| compound | symmetry | system | expt. | theory | remark | result |
|---|---|---|---|---|---|---|
| AlN | - | free-standing 2D crystal | - | LDA | - | calculated E_gap 3.43 eV |
| Hg2CdSe3 | P3m1, trigonal | - | - | PBEsol | - | calculated occupied-unoccupied gap 0.000 eV |
| V2W2MoC3N2 | Cm | S substituting for C (next to 2 Mo, 1 V and 3 W), 16.7% S | - | r2SCAN | - | a-axis length 12.32 Å; length of lattice vector b 2.898 Å; unit cell dimension c 5.698 Å; average distance from the dopant site to its 6 nearest neighbors 2.276 Å; per-atom volume change ΔV/V_0 4.315 % |
| FeTi2Hf | P4/mmm, tetragonal | - | - | LDA | - | formation enthalpy -0.22 eV/atom |
| Nb4As3P | C2 | - | - | PBE | - | a-axis length 4.868 Å; length of lattice vector b 11.66 Å; unit cell dimension c 4.867 Å; density ρ 7.541 g/cc; average nearest-neighbor distance ⟨d_NN⟩ 2.590 Å; ∠(a, c) of the conventional cell 90.31 degrees |
| GaBiTe3 | C2/m, monoclinic | - | - | r2SCAN | - | density ρ 7.064 g/cc; average nearest-neighbor distance ⟨d_NN⟩ 2.873 Å; a-axis length 19.38 Å; length of lattice vector b 4.223 Å; unit cell dimension c 7.814 Å; ∠(a, c) of the conventional cell 103.4 degrees |
| Hf2ZrS4Te2 | - | neutral Te-on-Hf antisite in a sheet, 36-atom cell | - | PBEsol | - | electron affinity (EA) 5.00 eV |
| C11b MoGe2 | - | neutral vacant germanium site, cell size N_atoms = 27 | - | AM05 | - | D(E) averaged from about 0.4 eV below to about 0.4 eV above E_F 0.437 states/eV per atom |
| B31 NiSi(110) | - | 8.4 Å slab | NiSi (Pnma): work function 4.84 eV | PBEsol | - | WF 4.68 eV |
| Pb4Au | Ccce, orthorhombic | - | - | PBEsol | - | mean atomic volume 28.2 Å3/atom |
| ordered Hf1.5Ti0.5N(010) | Amm2, orthorhombic | 3.7 Å slab | - | revPBE | - | D(E) averaged from about 0.2 eV below to about 0.2 eV above E_F 0.927 states/eV per atom |
| L21 InCu2Sc | - | - | a = 6.362 Å (diffraction) | PBEsol | - | a-axis length 6.317 Å |
| Ti2ZrHfSi8 | C2, monoclinic | arsenic replacing silicon (site 4 of 6), 1 of 24 replaced | - | r2SCAN | - | D(E) averaged from about 0.4 eV below to about 0.4 eV above E_F 0.285 states/eV per atom |
| CoAgAl2 | P4/mmm | (110) surface, 4.0 Å film | - | LDA | doubtful | DOS spin polarization near E_F -5.63 % |
| rock-salt SiC | Fm-3m | - | SiC (β, cubic, F-43m): formation enthalpy -65.3 kJ/mol, or -0.338 eV/atom (298 K) | LDA | - | formation enthalpy 0.42 eV/atom |
| AlCoFeV | F-43m, cubic | - | - | PBE | - | D(E) averaged from about 0.2 eV below to about 0.2 eV above E_F 0.764 states/eV per atom; avg. Fermi velocity v_F 1.776 10⁵ m/s; DOS spin polarization near E_F 80.28 %; largest atomic spin magnetic moment 0.561 μ_B |